SrPtIn4 (Cmcm), (110) slab, 13.2 Å thick film / GGA-PBEsol / electronic density of states near the Fermi level (within about 0.2 eV): 0.428 states/eV per atom
Ir3Rh5 (P4/mmm), (110) surface, 9.5 Å film / optB88-vdW (remark: doubtful) / electronic density of states near the Fermi level (within about 0.2 eV): 1.391 states/eV per atom
UFeAs2 (P4/nmm), (100) slab, 3.9 Å thick film / DFT-LDA / electronic density of states near the Fermi level (within about 0.2 eV): 1.261 states/eV per atom / max. atomic spin moment ms: 0.000 μB
NbSn2 (I4/mcm) / r2SCAN+rVV10 / electronic density of states near the Fermi level (within about 0.2 eV): 0.577 states/eV per atom
NbMo2Al8 (C2/m), (100) slab, 4.5 Å thick film / GGA-PBEsol / electronic density of states near the Fermi level (within about 0.2 eV): 0.470 states/eV per atom
Ti2Pt3Zn2 (R-3m), (0001) slab, 13.2 Å thick film / OFR2 / electronic density of states near the Fermi level (within about 0.2 eV): 0.449 states/eV per atom
Zr2AuAg (P4/mmm) / GGA-PBEsol / electronic density of states near the Fermi level (within about 0.2 eV): 1.075 states/eV per atom / Fermi velocity averaged over the Fermi surface: 4.554 10⁵ m/s / arithmetic mean of the Voigt and Reuss shear moduli: 36.16 GPa / polycrystalline Young's modulus (Hill): 98.99 GPa / elastic stiffness c11: 137.7 GPa / elastic stiffness c12: 106.2 GPa
LaCuGa (P-62m), (10-10) slab, 6.1 Å thick film / r2SCAN meta-GGA / electronic density of states near the Fermi level (within about 0.2 eV): 0.820 states/eV per atom
Mg6La2Ge3, (10-10) surface slab, with a thickness of about 7 Å, orientation given in the ordered crystal's own axes / GGA-PBEsol / electronic density of states near the Fermi level (within about 0.2 eV): 0.376 states/eV per atom
Pt2Au2Cu3 (P-1), (001) slab, 12.3 Å thick film / r2SCAN meta-GGA / electronic density of states near the Fermi level (within about 0.2 eV): 0.414 states/eV per atom
La8Zn (I4/mmm), (110) surface, 15.1 Å film / vdW-DF (remark: doubtful) / electronic density of states near the Fermi level (within about 0.2 eV): 1.369 states/eV per atom
LaCoGe2, (001) surface slab, ~8 Å thick, outermost Co replaced by Ni / GGA-PBEsol / electronic density of states near the Fermi level (within about 0.2 eV): 0.614 states/eV per atom
Ca5Zn4Ge, (110) surface slab, with a thickness of about 10 Å, orientation given in the ordered crystal's own axes / mBEEF / electronic density of states near the Fermi level (within about 0.2 eV): 0.708 states/eV per atom
Ga2GeBi (I-42d) / r2SCAN meta-GGA / electronic density of states near the Fermi level (within about 0.2 eV): 0.481 states/eV per atom
ScHfP2 (I41/amd) / HISS / electronic density of states near the Fermi level (within about 0.2 eV): 0.272 states/eV per atom
LaScP2 (R-3m), (10-10) slab, 11.5 Å thick film / GGA-PBEsol / electronic density of states near the Fermi level (within about 0.2 eV): 0.503 states/eV per atom
SrPt2Ge (P63/mmc) / WC / electronic density of states near the Fermi level (within about 0.2 eV): 0.477 states/eV per atom
Sr2Ga2Ge (C2/m), (001) slab, 10.5 Å thick film / vdW-DF-cx / electronic density of states near the Fermi level (within about 0.2 eV): 0.441 states/eV per atom
UAsTe (P4/nmm) / PBEsol+SOC / electronic density of states near the Fermi level (within about 0.2 eV): 1.976 states/eV per atom / max. atomic spin moment ms: 1.725 μB / largest orbital moment magnitude on any atom: 2.444 μB [expt.: UAsTe (I4/mmm): ordered moment = 1.59 μB (for U, at liquid helium temperature, by neutron diffraction)]
mcbirneyite (copper(II) orthovanadate), (001) slab, 12.1 Å thick film / GGA-PBEsol / electronic density of states near the Fermi level (within about 0.2 eV): 0.387 states/eV per atom / spin polarisation of the electronic states near the Fermi level: -72.79 % / max. atomic spin moment ms: 0.477 μB
Ca2HfIr3 (P63/mmc), (10-10) slab, 14.7 Å thick film / GGA-PBEsol (remark: doubtful) / electronic density of states near the Fermi level (within about 0.2 eV): 0.682 states/eV per atom
Sc4Zn3Al (R-3m), (11-20) slab, 11.7 Å thick film / HSE06 hybrid DFT / electronic density of states near the Fermi level (within about 0.2 eV): 0.697 states/eV per atom
NbNiAs, (100) surface slab, slab thickness of about 9 Å / HSE06 hybrid DFT / electronic density of states near the Fermi level (within about 0.2 eV): 0.427 states/eV per atom
HfPdCu (P4/mmm), (110) slab, 9.5 Å thick film / vdW-DF-C09 / electronic density of states near the Fermi level (within about 0.2 eV): 0.534 states/eV per atom